DFT results

At the HISS+SOC level, Ca$_{3}$O$_{8}$V$_{2}$ (space group No. 12) shows a computed band gap of 5.84 eV. When Ca3O8V2 (R3c) is measured, the band gap is 3.55 eV (powder, UV-vis diffuse reflectance).
According to HSE06+D3(BJ), MgTe (space group R-3m) (-3% uniaxial strain along [11-20], other dimensions held) has a computed band gap of 2.77 eV. Experimentally, unstrained MgTe (phase not stated) has a band gap of 3.6 eV.
According to r2SCAN, AlAs$_{4}$GaInV (space group No. 6) has a computed band gap of 0.36 eV.
At the HSE06 level, MnGaGe (space group P4/nmm) (-2.4% uniaxial strain along [100], other dimensions held) shows a computed band gap of 0.00 eV.
According to HSE06, Ce$_{6}$Ga$_{2}$NO (space group No. 225) has a computed band gap of 0.00 eV.
According to B1WC, Al$_{2}$BaTe$_{4}$ (space group No. 97) has a computed band gap of 2.43 eV.
According to mBEEF, C$_{4}$Si$_{3}$Ti (space group No. 156) (at a pressure of 2.5 GPa) has a computed band gap of 1.33 eV.
According to HSE06, HgMnS$_{2}$ (space group No. 156) (in the CdHgS$_{2}$ lattice) has a computed band gap of 0.97 eV.